| Crystal | Space group | System | Theory | Remark | Result | measured |
|---|---|---|---|---|---|---|
| NaNiO2 | Pmmn | - | r2SCAN+rVV10 | - | theoretical bandgap 0.0 eV | - |
| In2Al3P3As2 | Imm2, orthorhombic | (100) surface, 8.1 Å thick layer | r²SCAN | - | E_vac − E_CBM 4.0 eV | - |
| HfNb5C3N3 | P3m1 | neutral C vacancy (site 3 of 3), 48-atom cell, from the pure elements | SevenNet-0 (machine-learned potential) | - | ΔEf 0.5 eV | - |
| CrRh6Ga | P4/mmm, tetragonal | - | PBEsol | - | average DOS within approximately ±0.4 eV of the Fermi level 0.946 states/eV per atom; spin polarization P close to the Fermi level 9.56 %; highest spin moment of any atom 0.948 μ_B | - |
| YbPd2Si | Pnma, orthorhombic | (010) surface, 10.3 Å thick layer | HISS | - | theoretical bandgap 0.0 eV | - |
| Ba2Ir3O9 | I23, cubic | H_O center (site 2 of 2), substitution level 1/18 | r²SCAN | - | average DOS within approximately ±0.4 eV of the Fermi level 0.465 states/eV per atom | - |
| Zr2ZnAl | - | (010) film, about 8 Å thick (on the ordered crystal's own axes), with Sn for the outermost Al | HSE06 | - | average DOS within approximately ±0.2 eV of the Fermi level 0.764 states/eV per atom | - |
| ZrMnGa5 | P4/mmm, tetragonal | V_Ga× center (12-fold site), 28-atom host supercell | HSE06 | - | average DOS within approximately ±0.4 eV of the Fermi level 0.326 states/eV per atom; spin polarization P close to the Fermi level -7.65 %; net μ_spin per cell 11.49 μ_B; highest spin moment of any atom 3.449 μ_B | - |
| CaMg2Au2 | P2/m, monoclinic | Ag_Au center, substitution level 1/12 | r²SCAN | - | unit cell dimension a 4.201 angstrom; b 6.319 angstrom; c-axis length 4.211 angstrom; mean dopant–neighbour distance over the 5 closest atoms 2.788 angstrom; atomic volume change ΔΩ/Ω0 0.344 % | - |
| Ti3Ni13 | P-6m2 | - | r²SCAN | doubtful | formation energy from the elements -0.3 eV/atom | - |
| ZrNiSi | Imm2, orthorhombic | C_i× center, 24-atom host supercell | HSE06 | - | average DOS within approximately ±0.4 eV of the Fermi level 0.397 states/eV per atom | - |
| Hf4IrAu | P4/mmm | - | r2SCAN+D3(BJ) | - | theoretical bandgap 0.0 eV | - |
| Ba2GeTe2F2 | P-4m2, tetragonal | - | r2SCAN+SOC | - | theoretical max. energy gap near EF 0.711 eV; theoretical E_gap (HOMO-LUMO) 0.711 eV | - |
| Mg2AgInS4 | Cm, monoclinic | V_Mg× center (site 2 of 2), 32-atom host supercell | r2SCAN+D3(BJ)-ATM | doubtful: the moment doesn't fit the electron count, so bands are partly filled on this k-mesh | net μ_spin per cell 0.805 μ_B; highest spin moment of any atom 0.207 μ_B | - |
| enargite-type copper thiophosphate | - | Pd_Cu center (site 1 of 2), substitution level 1/12 | PBEsol | doubtful: the moment doesn't fit the electron count, so bands are partly filled on this k-mesh | net μ_spin per cell 0.690 μ_B; highest spin moment of any atom 0.171 μ_B | - |
| Sr3Al2Sn2 | Immm, orthorhombic | (100) surface, 8.9 Å thick layer | HSE06 | - | average DOS within approximately ±0.2 eV of the Fermi level 0.488 states/eV per atom | - |
| InAl3As3Sb | R3m, rhombohedral | (11-20) surface, 4.2 Å thick layer | HSE06 | - | theoretical bandgap 2.4 eV | - |
| zircon-type ScVO4 | I41/amd | - | r²SCAN | - | bulk modulus 164 GPa | bulk modulus 178 GPa (zircon, 300 K, high-pressure powder XRD) |
| BaAu2P4 | Fddd | Sn substituting for P, 1 in 16 | PBEsol | doubtful: it relaxed to a cell whose proportions differ from the given one's by over 8% | substitution energy E_sub 1.0 eV | - |
| IrGe4 | P3121, trigonal | Mo_Ir center, substitution level 1/6 | r²SCAN | - | substitution energy E_sub 2.2 eV | - |
| CuAlSSe | Cc, monoclinic | - | MS2 | doubtful: it includes the strain energy of another functional's geometry | formation energy from the elements -0.7 eV/atom | - |
| V11Pt | Immm | - | PET-OMAD-S (machine-learned potential) | - | polycrystalline shear modulus in the Voigt-Reuss-Hill approximation 41.14 GPa; Young's modulus (Voigt–Reuss–Hill average) 114.9 GPa; νH 0.396; aggregate compressional wave velocity VP 5.459 km/s; aggregate shear-wave velocity VS 2.262 km/s; ΘD (elastic) 324.1 K | - |
| HgZnS2 | Pmc21, orthorhombic | (010) surface, 6.9 Å thick layer | vdW-DF-C09 | - | theoretical smallest direct gap 1.598 eV | - |
| InGaAl2P2Sb2 | Cm, monoclinic | (010) surface, 4.1 Å thick layer | HSE06@PBE | - | theoretical smallest direct gap 2.306 eV | - |